AlPbPt$_{3}$Zn$_{3}$ (Amm2, No. 38) by GGA-PBE -> density of states N(E) averaged over approximately E$_{F}$ ± 0.2 eV 0.287 states/eV per atom
Si5C3Ge2 (I-4m2), +3.6% uniaxial strain along [001] by GGA-PBEsol -> density of states N(E) averaged over approximately E$_{F}$ ± 0.2 eV 0.247 states/eV per atom, axial stress under uniaxial loading (tensile positive) 6.182 GPa
GaNi$_{3}$PbZn$_{3}$ (Amm2, No. 38) by r²SCAN -> density of states N(E) averaged over approximately E$_{F}$ ± 0.2 eV 0.468 states/eV per atom
ordered Nb$_{0.8}$Ta$_{0.2}$N (P-6m2, No. 187), +2% uniaxial deformation along [0001] by GGA-PBEsol -> density of states N(E) averaged over approximately E$_{F}$ ± 0.2 eV 0.082 states/eV per atom, strain-induced change in total energy 9.602 meV atom⁻¹, axial stress under uniaxial loading (tensile positive) 14.67 GPa
Co$_{3}$Cr$_{3}$Ir$_{2}$ (P-6m2, No. 187), -0.8% (0001) biaxial strain by GGA-PBE -> density of states N(E) averaged over approximately E$_{F}$ ± 0.2 eV 1.034 states/eV per atom
C$_{3}$Ge$_{5}$ (P3m1, No. 156), pressurized to 8 GPa by revTPSS -> density of states N(E) averaged over approximately E$_{F}$ ± 0.2 eV 0.300 states/eV per atom
Al$_{3}$Pd$_{4}$Sn (R3, No. 146), fixed Pd$_{4}$Al$_{3}$Ge cell by GGA-PBE -> density of states N(E) averaged over approximately E$_{F}$ ± 0.2 eV 0.199 states/eV per atom
Bi (Im-3m) by revPBE -> density of states N(E) averaged over approximately E$_{F}$ ± 0.2 eV 0.690 states/eV per atom, average v$_{F}$ 12.96 10⁵ m/s
ordered Hf$_{0.2}$Zr$_{0.8}$N (I4/m, No. 87), +1.2% (100) biaxial strain by GGA-PBE -> density of states N(E) averaged over approximately E$_{F}$ ± 0.2 eV 0.347 states/eV per atom, strain-induced change in total energy 5.160 meV atom⁻¹, mean in-plane stress σ$_{∥}$ (positive = tensile) 5.910 GPa
Na (Im-3m, No. 229), pressurized to 6 GPa by r2SCAN+D3(BJ) -> density of states N(E) averaged over approximately E$_{F}$ ± 0.2 eV 0.358 states/eV per atom, average v$_{F}$ 12.09 10⁵ m/s, Drude plasma energy ħω_p averaged over directions 7.248 eV, (ρλ)_avg over directions 10.99 10⁻¹⁶ Ω m²; vs measured: Na (Im-3m) at ambient pressure: plasma energy 5.7 eV (by fitting optical data)
HfZrN2 (P4/mmm), -2% biaxial strain in the (001) plane by r²SCAN -> density of states N(E) averaged over approximately E$_{F}$ ± 0.2 eV 0.290 states/eV per atom, average v$_{F}$ 10.56 10⁵ m/s
AgAl$_{3}$ (R-3m, No. 166) by r²SCAN (remark: doubtful) -> density of states N(E) averaged over approximately E$_{F}$ ± 0.2 eV 0.343 states/eV per atom